| Compound | Space group | Case | Theory | Volume [Å³ per atom] | experiment |
|---|---|---|---|---|---|
| HfPt5 | Cmmm, No. 65 | - | HSE12s | 15.7 | - |
| ZnO | R3m, No. 160 | - | r2SCANh | 11.7 | ZnO (P63mc): volume = 11.90 Å³/atom (293 K, diffraction) |
| ZrSn2S3Se3 | P3m1 | +1.5% uniaxial strain along [11-20] | PET-MAD-S 1.6+D3(BJ) (machine-learned potential) | 24.6 | - |
| PtGe | P2_13, No. 198 | - | r2SCAN+SOC | 16.4 | PtGe (Pnma): volume = 16.08 Å³/atom (diffraction) |